DFT results

Q: What does PET-MAD-S 1.6 (machine-learned potential) give for Sc4C2SbAs in P-6m2, no. 187 (+1% (11-20) biaxial strain)?
A: The volume is 17.4 A^3/atom.

Task: estimate the PET-OMAD-S (machine-learned potential) result for CuTa4W5 in P4/mmm, no. 123.
Answer: volume 16.0 A^3/atom

Task: estimate the PET-OMAD-S (machine-learned potential) result for HfZr5GaSb2 in Amm2.
Answer: volume 21.2 A^3/atom

When SrSnO3 (Pnma) at ambient pressure is measured, the volume is 13.13 Å³/atom (diffraction).
Q: What does LDA give for tetragonal SrSnO3 in I4/mcm (at 1.5 GPa)?
A: The volume is 12.9 A^3/atom.

Q: What does HISS give for Sr2ZnPBi in P2_1/m, no. 11?
A: The volume is 31.2 A^3/atom.

Task: estimate the Hartree-Fock result for Y4P3Bi in Pm-3m, no. 221.
Answer: volume 27.5 A^3/atom

In the lab, unstrained Bi2O3 (Pccn) shows a volume of 17.62 Å³/atom (293 K, diffraction).
Task: estimate the CHGNet 0.3.0 (machine-learned potential) result for epsilon-bismuth sesquioxide (-2.4% (001) biaxial strain) (remark: doubtful: it relaxed to a cell whose proportions differ from the given one's by over 8%).
Answer: volume 19.3 A^3/atom

Q: What does PBEsol give for CoNi7Si2Ge2 in Pm (+1% biaxial strain in the (010) plane)?
A: The volume is 11.1 A^3/atom.

Q: What does PBEsol give for MnFe11Ir4 in Pm-3m?
A: The volume is 12.2 A^3/atom.

Q: What does SevenNet-l3i5 (machine-learned potential) give for K3AlF6 (tripotassium hexafluoroaluminate) in Fm-3m, no. 225 (-2% (001) biaxial strain)?
A: The volume is 15.9 A^3/atom.

Q: What does MACE-MPA-0 (machine-learned potential) give for ordered Mg0.25Hg0.75S in R3m, no. 160 (under uniaxial strain of +1% in the [1-100] direction)?
A: The volume is 26.2 A^3/atom.

Q: What does HSE06 give for Mo4CoRh in F-43m?
A: The volume is 15.5 A^3/atom.